Calculated properties

formula  space group  system  method  remark  result  lab value
TiHfSe4  P-6m2  -  PBE+D3(BJ)  -  formation energy -1.1 eV/atom  -
WMoN2  Pmc21  -  optB86b-vdW  -  volume 10 Å³/atom  -
CuPt-ordered GaAlAs2  R3m  -  PET-MAD-S 1.6 (machine-learned potential)  -  volume 23 Å³/atom  -
Sc2In3AlN6  Cm  -2.4% biaxial strain in the (001) plane  PBE  -  mean electron effective mass 0.18 m_e  -
cubic SrTiO3  Pm-3m  on the lattice of SrNbO3  revPBE  -  computed smallest direct gap 2.146 eV  unstrained SrTiO3 (cubic perovskite, Pm-3m): smallest direct gap = 3.77 eV (single crystal, 300 K, spectroscopic ellipsometry)
YGaInN3  P3m1  on the lattice of YScInN3  PBE  -  mean electron effective mass 0.12 m_e  -
PdPt2Ni3Si6  P4mm  -  r2SCAN  doubtful: it includes the strain energy of another functional's geometry  formation energy -0.4 eV/atom  -
iron thiogallate (FeGa2S4)  -  2D sheet  rSCAN  not the ground state  electron affinity 4.0 eV  -
LiRuZn2  Fm-3m  on the lattice of ScRuZn2  PBEsol  -  mean Fermi velocity 4.474 10⁵ m/s  -
BaSrCoNiO5  Pmmm  at 8 GPa  LDA  -  net magnetic moment 0.4 μB/atom  -
BaTiO2S  P4/mmm  -  PBEsol  -  mean electron effective mass 0.34 m_e  -
SnSi2O6  C222  on the lattice of GeSi2O6  r2SCAN+rVV10  -  mean electron effective mass 0.61 m_e  -
w-boron nitride  P63mc  +0.8% biaxial strain in the (10-10) plane  PBEsol  -  lattice constant c 4.239 Å; density 3.451 g/cm³; mean distance to the nearest neighbour 1.561 Å; shortest distance from B to its first shell of neighbours 1.561 Å; longest distance from B to its first shell of neighbours 1.588 Å; strain normal to the (10-10) plane -0.169 %  unstrained BN (hexagonal, P63mc): c = 6.661 Å; unstrained BN (wurtzite, P63mc): density = 3.48 g/cm³ (300 K)
Ba2Sr2Co3F14  P-62m  -  r2SCAN  -  net magnetic moment 0.1 μB/atom  -
Hf2ZrS3Se3  P3m1  +0.75% biaxial strain in the (0001) plane  r2SCAN+D3(BJ)  -  hole mass (harmonic mean over directions) 0.287 m_e; energy relative to the unstrained cell 1.328 meV/atom; mean in-plane stress, positive in tension 1.217 GPa  -
titanium orthosilicate (TiSiO4)  Cmmm  -2.25% biaxial strain in the (010) plane  PBEsol  -  lowest optical phonon at the zone centre (negative if imaginary) 124.7 cm⁻¹  -
rock-salt cerium mononitride  -  -  MACE-MPA-0 (machine-learned potential)  -  volume 16 Å³/atom  volume = 15.73 Å³/atom (diffraction)
Cs4SnPI3  P-6m2  +1.5% uniaxial strain along [0001], other dimensions held  SevenNet-l3i5+D3(BJ) (machine-learned potential)  -  energy relative to the unstrained cell 1.188 meV/atom; uniaxial stress, positive in tension 0.453 GPa  -
ZnIn  Pmma  on the lattice of MgZn  BLYP  -  density of states within about 0.2 eV of the Fermi level 0.359 states/eV per atom  -
CoAu2Cu3  P2/m  +1% biaxial strain in the (001) plane  EAM (force field)  -  volume 14 Å³/atom  -
TaVC2  R-3m  -  PBEsol  -  volume 10 Å³/atom  -
Zn4GeSiO8  I-4  -0.75% uniaxial strain along [001]  SevenNet-l3i5+D3(BJ) (machine-learned potential)  -  energy relative to the unstrained cell 0.162 meV/atom; uniaxial stress, positive in tension -0.561 GPa  -
WGe2  I4/mmm  -  PET-MAD-S 1.6 (machine-learned potential)  without LO-TO splitting  highest zone-center phonon frequency 265 cm-1  -
WMo3S8  Pmm2  +2.4% biaxial strain in the (001) plane  GFN1-xTB (tight binding)  doubtful: it relaxed to a cell whose proportions differ from the given one's by over 8%  volume 18 Å³/atom  -
Nb2AsP  Cm  -  PBEsol  -  volume 16 Å³/atom  -
iron thiogermanate (Fe2GeS4)  Fd-3m  -  PBEsol  -  density 4.704 g/cm³; mean distance to the nearest neighbour 2.257 Å; lattice constant a 9.592 Å; mean distance from the S site to its first shell of neighbours 2.237 Å  -
Ge9Sn  R3m  -  PET-OMAD-S (machine-learned potential)  without LO-TO splitting  highest zone-center phonon frequency 277 cm-1  -
PbSnCl6  R3  -  HSE06  -  computed band gap 3.7 eV  -
titanium(IV) sulfide (TiS2)  P-3m1  on the lattice of SnS2  PBE+D3(BJ)  -  computed smallest direct gap 0.266 eV  -
TiNiAl2  Pmc21  -  PBEsol  -  density of states within about 0.2 eV of the Fermi level 0.770 states/eV per atom  -
tungsten telluride (WTe2)  -  2D sheet, +2% biaxial strain in its plane  HSEsol  -  computed band gap 1.4 eV  -
Zr2HfCN2  P3m1  on the lattice of Ti2HfCN2  PBEsol  -  density of states within about 0.2 eV of the Fermi level 0.256 states/eV per atom  -